MnFr₂I₂Cl₄ (I4/mmm), (001) in-plane biaxial strain of +0.5% by r2SCAN+rVV10 => max. atomic spin moment ms 3.489 μ_B, elastic strain energy 0.213 meV atom⁻¹, average in-plane stress (tensile positive) 0.207 GPa
ZrSSe (P2₁/m), (100) in-plane biaxial strain of -0.75% by HSE06+D3 => computed energy band gap 1.22 eV; vs observed: unstrained ZrSSe (alloy, P-3m1): band gap = 1.32 eV (optical absorption)
CdNa₂SbH (P4/mmm) by r2SCAN meta-GGA => density of states within about 0.2 eV of the Fermi energy 0.141 states/eV per atom
CdS (cadmium sulphide) (P4₂/mnm) by GW (G0W0@HSE06) => computed energy band gap 2.62 eV; vs observed: CdS (wurtzite, P63mc): band gap = 2.42 eV (at Γ)
Sc₂SnSe₄ (scandium tin selenide) (C2/m) by DFT (PBEsol) => lowest zone-center optical phonon frequency (negative if imaginary) 59.58 cm⁻¹
AlSi (P21/m) by DFT (PBEsol) => V/N 16.2 Å3/atom
Li₃NaB₂F₁₀ (C2/m) by DFT (PBEsol) => arithmetic mean of the Voigt and Reuss shear moduli 18.09 GPa, VRH Young's modulus 45.21 GPa, ω_max(Γ) of the simulation cell 1075 cm⁻¹, VRH Poisson's ratio 0.249, vL (polycrystal) 4.737 km/s, shear sound speed (polycrystalline) 2.737 km/s
Si₄C₃Ge (P4̄3m) by MS1 => density of states within about 0.2 eV of the Fermi energy 0.112 states/eV per atom
TiYPO (P4/nmm), at the lattice parameters of YRuPO by r2SCAN meta-GGA => density of states within about 0.2 eV of the Fermi energy 0.396 states/eV per atom
Ag₂CuAl intermetallic (Pmmm) by WC => computed energy band gap 0.00 eV
PtPbS (Pca21) by r2SCAN meta-GGA => E_form -0.46 eV atom⁻¹
GdScO3 (Pnma), -3% uniaxial strain along [001] by r2SCAN meta-GGA => lowest zone-center optical phonon frequency (negative if imaginary) 86.95 cm⁻¹
ZnCd₂SeSTe (Imm2) by r2SCAN meta-GGA => V/N 27.4 Å3/atom
CoAl₃ intermetallic (P4/mmm) by HSE06 hybrid DFT => elastic constant C44 -4.33 GPa
TaNb₃Se₂ (tantalum niobium selenide) (P4mm) by rVV10 => V/N 19.8 Å3/atom
Co₂B (dicobalt boride) (I4/mcm), (001) in-plane biaxial strain of +0.8% by DFT (PBEsol) => lowest zone-center optical phonon frequency (negative if imaginary) 165.7 cm⁻¹
BiAlScLiO₆ (R3), +3% uniaxial strain parallel to [11̄00] by r2SCAN meta-GGA => c-axis lattice parameter 13.77 Å, volumetric mass density 5.741 g/cm³, ⟨dNN⟩ 1.970 Å, smallest first-neighbour distance of aluminum 1.890 Å, longest Al–neighbour distance in the first coordination sphere 1.988 Å, average strain perpendicular to the loading direction -0.828 %
Mn₂Cd₂SeTe₃ (P3m1), at the lattice parameters of Cd₂Zn₂SeTe₃ by r2SCAN+rVV10 => magnetic moment per atom 1.25 μB per atom
Bi₃InS₆ (bismuth indium sulfide) (R3m), (0001) in-plane biaxial strain of +4.5%, no out-of-plane cell relaxation by r2SCAN+D3(BJ) => elastic strain energy 37.64 meV atom⁻¹, average in-plane stress (tensile positive) 4.854 GPa
ZnLiNaSeS (Cm) by r2SCAN meta-GGA => hole conductivity effective mass (directional harmonic mean) 0.709 m₀, arithmetic mean of the Voigt and Reuss shear moduli 24.39 GPa, VRH Young's modulus 60.88 GPa, ω_max(Γ) of the simulation cell 444.9 cm⁻¹, enthalpy of mixing ΔH_mix from the P3m1 end members NaLiZnSe₂ and NaLiZnS₂ 5.912 meV atom⁻¹, VRH Poisson's ratio 0.248
Tl₂K₂Rb₃CsTe₄ (Pm) by HSE06 hybrid DFT => lowest zone-center optical phonon frequency (negative if imaginary) 13.37 cm⁻¹
GaAlO₂ (gallium aluminum oxide) (R3̄m), [11̄00] axis strained by +2.4%, remaining dimensions unchanged by r2SCAN+D4 => density of states within about 0.2 eV of the Fermi energy 0.017 states/eV per atom
BaCdSn₂Te₄ (barium cadmium tin telluride) (P2/m) by HSE06 hybrid DFT => computed energy band gap 0.00 eV
ZnThBr₆ (zinc thorium bromide) (C2/m) by PET-MAD-S 1.6+D3(BJ) (machine-learned potential) => E_form -1.74 eV atom⁻¹